Computed values

[r²SCAN] Cu2NiPt (P4/mmm): a-axis lattice constant = 3.637 Å, unit-cell parameter c = 3.702 Å, ρ = 12.92 g/cc, mean NN distance = 2.572 Å, shortest Pt nearest-neighbor distance = 2.572 Å
[r²SCAN] W2RuNi (Pmm2), -1% uniaxial strain along [001]: a-axis lattice constant = 2.763 Å, b = 4.346 Å, unit-cell parameter c = 4.633 Å, ρ = 15.74 g/cc, mean NN distance = 2.648 Å, minimum first-shell distance around W = 2.634 Å
[r²SCAN] wurtzite-stannite CdCu2S4Si, +1.5% uniaxial strain along [010]: a-axis lattice constant = 7.563 Å, b = 6.536 Å, unit-cell parameter c = 6.223 Å, ρ = 4.273 g/cc, mean NN distance = 2.233 Å, minimum first-shell distance around Cu = 2.295 Å [measured: CdCu2S4Si (Pmn21): a = 7.6, b = 6.48, c = 6.25 Å (diffraction, on the paper's own axes); unstrained CdCu2S4Si (orthorhombic, Pmn21): density 4.27 g/cm³ (X-ray density)]
[r2SCAN+D3(BJ)] δ-GaSe, +2% uniaxial strain along [1-100]: a-axis lattice constant = 3.807 Å, unit-cell parameter c = 32.04 Å, ρ = 4.973 g/cc, mean NN distance = 2.445 Å, minimum first-shell distance around Se = 2.459 Å, distance from selenium to the furthest atom in its first coordination sphere = 2.475 Å [measured: unstrained GaSe (hexagonal, P63/mmc): density 5.03 g/cm³; unstrained GaSe (δ, P63mc): a = 3.755, c = 31.99 Å (single crystal, X-ray diffraction)]
[r²SCAN] AlNaSe2 (C2), -2.4% uniaxial strain along [010]: a-axis lattice constant = 6.023 Å, b = 13.83 Å, unit-cell parameter c = 6.972 Å, ρ = 2.379 g/cc, mean NN distance = 2.522 Å, minimum first-shell distance around Al = 2.387 Å
[HSE] Hg2MgS6Zn3 (P3m1), at 0.5 GPa: a-axis lattice constant = 3.961 Å, unit-cell parameter c = 19.58 Å, ρ = 5.080 g/cc, mean NN distance = 2.395 Å, minimum first-shell distance around S = 2.339 Å, distance from sulfur to the furthest atom in its first coordination sphere = 2.527 Å
[r²SCAN] Ni3Si (Pm-3m): a-axis lattice constant = 3.465 Å, ρ = 8.153 g/cc, mean NN distance = 2.450 Å, shortest Ni nearest-neighbor distance = 2.450 Å [measured: a = 3.506 Å (β1, AuCu3 type), density 7.87 g/cm³ (cubic, calculated from X-ray lattice constants)]
[r²SCAN] Hf2In2N (R-3m), at 8 GPa: a-axis lattice constant = 3.181 Å, unit-cell parameter c = 30.10 Å, ρ = 11.35 g/cc, mean NN distance = 2.436 Å, minimum first-shell distance around N = 2.220 Å, distance from nitrogen to the furthest atom in its first coordination sphere = 2.220 Å
[r²SCAN] Ba2PdSr3 (Immm), -2.4% biaxial strain in the (001) plane: a-axis lattice constant = 4.394 Å, b = 5.901 Å, unit-cell parameter c = 22.92 Å, ρ = 3.598 g/cc, mean NN distance = 3.456 Å, minimum first-shell distance around Ba = 4.383 Å
[r²SCAN] CuPt3 (P6_3/mmc): a-axis lattice constant = 5.423 Å, unit-cell parameter c = 4.549 Å, ρ = 18.60 g/cc, mean NN distance = 2.699 Å
[r²SCAN] AgS2Y (P2/m): a-axis lattice constant = 6.670 Å, b = 4.029 Å, unit-cell parameter c = 6.958 Å, ρ = 4.635 g/cc, mean NN distance = 2.571 Å, β angle of the conventional unit cell = 91.57 °
[r2SCAN+D3(BJ)] Hf2PtSe3Te3 (Cm), -3% uniaxial strain along [010]: a-axis lattice constant = 14.61 Å, b = 3.754 Å, unit-cell parameter c = 9.124 Å, ρ = 8.170 g/cc, mean NN distance = 2.642 Å, minimum first-shell distance around Te = 2.683 Å
[r²SCAN] tetragonal O3W (P4/ncc), -1.5% uniaxial strain along [110]: a-axis lattice constant = 5.163 Å, unit-cell parameter c = 7.982 Å, ρ = 7.237 g/cc, mean NN distance = 1.814 Å, minimum first-shell distance around O = 1.736 Å, distance from oxygen to the furthest atom in its first coordination sphere = 1.898 Å [measured: unstrained O3W (P21/c): density 7.16 g/cm³ (crystalline, approximate); unstrained O3W (P4/ncc): a = 5.288, c = 7.863 Å (diffraction)]
[r²SCAN] ordered Sn0.6Ge0.2Si0.2 (R3m): a-axis lattice constant = 4.363 Å, unit-cell parameter c = 53.51 Å, ρ = 5.159 g/cc, mean NN distance = 2.604 Å
[r²SCAN] Sr3GeO (Imma): a-axis lattice constant = 7.119 Å, b = 10.10 Å, unit-cell parameter c = 7.157 Å, ρ = 4.539 g/cc, mean NN distance = 2.673 Å
[r2SCAN+D3(BJ)] Al2NP (R3m): a-axis lattice constant = 3.442 Å, unit-cell parameter c = 17.30 Å, ρ = 2.776 g/cc, mean NN distance = 2.018 Å, minimum first-shell distance around P = 2.237 Å, distance from phosphorus to the furthest atom in its first coordination sphere = 2.327 Å
[r²SCAN] Al3CuIrMo3 (P3m1): a-axis lattice constant = 4.262 Å, unit-cell parameter c = 7.942 Å, ρ = 8.302 g/cc, mean NN distance = 2.576 Å
[r²SCAN] Zr6AuAg (Pm-3): a-axis lattice constant = 5.529 Å, ρ = 8.371 g/cc, mean NN distance = 2.831 Å
[r²SCAN] Fe3MoSi2 (P4/mmm): a-axis lattice constant = 2.715 Å, unit-cell parameter c = 8.961 Å, ρ = 8.038 g/cc, mean NN distance = 2.382 Å, minimum first-shell distance around Mo = 2.617 Å, distance from molybdenum to the furthest atom in its first coordination sphere = 2.715 Å
[r²SCAN] Ir2Nb3Ti3 (R32): a-axis lattice constant = 7.161 Å, unit-cell parameter c = 8.782 Å, ρ = 10.30 g/cc, mean NN distance = 2.604 Å
[r²SCAN] AgAuCaSr (F-43m): a-axis lattice constant = 7.498 Å, ρ = 6.815 g/cc, mean NN distance = 3.247 Å
[r²SCAN] CoIrNbRu (Pmmm), +0.8% biaxial strain in the (001) plane: a-axis lattice constant = 3.793 Å, b = 3.824 Å, unit-cell parameter c = 3.826 Å, ρ = 13.32 g/cc, mean NN distance = 2.693 Å, minimum first-shell distance around Nb = 2.693 Å
[r²SCAN] stannite Cu2CdGeSe4 (I-42m), -1.2% biaxial strain in the (001) plane: a-axis lattice constant = 5.704 Å, unit-cell parameter c = 11.26 Å, ρ = 5.693 g/cc, mean NN distance = 2.434 Å, minimum first-shell distance around Se = 2.403 Å, distance from selenium to the furthest atom in its first coordination sphere = 2.648 Å [measured: unstrained Cu2CdGeSe4 (stannite, I-42m): density 5.707 g/cm³ (300 K, X-ray); unstrained Cu2CdGeSe4 (tetragonal stannite, I-42m): a = 5.748, c = 11.053 Å (diffraction)]
[r²SCAN] AgCl4Li3 (R3m): a-axis lattice constant = 3.913 Å, unit-cell parameter c = 39.56 Å, ρ = 2.568 g/cc, mean NN distance = 2.379 Å, minimum first-shell distance around Li = 2.351 Å, distance from lithium to the furthest atom in its first coordination sphere = 2.393 Å
[HSE] As2GeMg (I-42d), at 1.5 GPa: a-axis lattice constant = 5.927 Å, unit-cell parameter c = 10.99 Å, ρ = 4.245 g/cc, mean NN distance = 2.465 Å, minimum first-shell distance around Mg = 2.597 Å, distance from magnesium to the furthest atom in its first coordination sphere = 2.597 Å
[r²SCAN] Hg2SeTe (R3m), +4.5% biaxial strain in the (11-20) plane: a-axis lattice constant = 4.625 Å, unit-cell parameter c = 46.15 Å, ρ = 7.404 g/cc, mean NN distance = 2.779 Å, minimum first-shell distance around Se = 2.718 Å, distance from selenium to the furthest atom in its first coordination sphere = 2.815 Å
[r2SCAN+D3(BJ)] SnGeSe4 (C2/m): a-axis lattice constant = 13.89 Å, b = 3.715 Å, unit-cell parameter c = 6.442 Å, ρ = 5.703 g/cc, mean NN distance = 2.595 Å, mean bond length at the Ge site for 6-fold coordination = 2.587 Å
[r²SCAN] AgPd4 (C2/m): a-axis lattice constant = 4.834 Å, b = 13.96 Å, unit-cell parameter c = 2.781 Å, ρ = 11.54 g/cc, mean NN distance = 2.753 Å, mean bond length at the Pd site for 12-fold coordination = 2.787 Å
[r²SCAN] AgPS (Pnma), -2.4% biaxial strain in the (001) plane: a-axis lattice constant = 11.71 Å, b = 3.457 Å, unit-cell parameter c = 6.025 Å, ρ = 4.656 g/cc, mean NN distance = 2.181 Å, minimum first-shell distance around P = 2.069 Å
[r²SCAN] O3SrZr (C2/m): a-axis lattice constant = 11.80 Å, b = 3.872 Å, unit-cell parameter c = 6.754 Å, ρ = 4.912 g/cc, mean NN distance = 2.108 Å, β angle of the conventional unit cell = 96.30 ° [measured: O3SrZr (Pnma): density 5.48 g/cm³]
[r²SCAN] Hf2Mo2V (R-3m), +2.4% uniaxial strain along [11-20]: a-axis lattice constant = 4.626 Å, unit-cell parameter c = 13.89 Å, ρ = 11.40 g/cc, mean NN distance = 2.684 Å, minimum first-shell distance around V = 2.797 Å, distance from vanadium to the furthest atom in its first coordination sphere = 3.196 Å
[r²SCAN] AlNi (P3m1): a-axis lattice constant = 2.714 Å, unit-cell parameter c = 11.71 Å, ρ = 5.712 g/cc, mean NN distance = 2.422 Å [measured: AlNi (Pm-3m): density 5.86 g/cm³]